Task: estimate the MACE-MPA-0 (machine-learned potential) result for LaAsO4 in No. 141.
Answer: Voigt–Reuss–Hill shear modulus 35.60 GPa, E_Hill 96.39 GPa, elastic constant C11 176.4 GPa, elastic constant C12 41.32 GPa, elastic constant C13 82.81 GPa and elastic constant C33 264.1 GPa

Task: estimate the MACE-MPA-0 (machine-learned potential) result for MnNbGe in No. 189.
Answer: average volume per atom 15.0 A^3/atom
In the lab, it shows a volume of 14.94 Å³/atom (diffraction).

Q: What does GGA-PBEsol give for the (100) face of Ga2InN3 in No. 36 (14.9 Å film)?
A: The electron affinity χ is 4.94 eV.

Q: What does GGA-PBE give for ferroelectric NbLiO3?
A: The computed E_g is 3.52 eV.
Experimentally, NbLiO3 (R3c) has a band gap of 4.0 eV (approximate value).

Task: estimate the GGA-PBEsol result for the (11-20) face of HfCaO2F2 in No. 160 (7.4 Å film).
Answer: electron affinity χ 1.49 eV

Task: estimate the GGA-PBEsol result for Zn substituting for Al in GaAlAsSb in R3m (1 in 7).
Answer: cell length a 4.141 Å, lattice constant c 20.63 Å, average distance from the dopant site to its 4 nearest neighbors 2.518 Å and relative change in volume per atom -0.675 %

Task: estimate the GGA-PBEsol result for Co substituting for Pd (site 1 of 2) in Pd3Ni4Ge4Si in Fmm2 (1 in 6) (remark: doubtful: the average over energy may be far from the value at the Fermi level itself, and can even change the other way).
Answer: density of states N(E) averaged over approximately E_F ± 0.4 eV 0.502 states/eV per atom

Q: What does r²SCAN give for ordered Al0.2Ga0.8As0.2Sb0.8 in No. 8?
A: The hole effective mass m_h* harmonically averaged over directions is 0.095 m_0 and the excess enthalpy over a mechanical mixture of Cm Ga5AsSb4 and Cm Al5AsSb4 is 8.713 meV per atom.

Q: What does PET-OMat-S+D3(BJ) (machine-learned potential) give for TaP2 in No. 12?
A: The average volume per atom is 15.5 A^3/atom.

Task: estimate the r²SCAN result for α-Ca.
Answer: density of states N(E) averaged over approximately E_F ± 0.4 eV 1.040 states/eV per atom

Q: What does PBE+D3(BJ) give for Mg3CaCl8 in No. 12?
A: The average volume per atom is 23.5 A^3/atom.

Task: estimate the LDA result for Ni2Mo2Fe in No. 12 (remark: not the ground state).
Answer: magnetic moment 0.39 μ_B/atom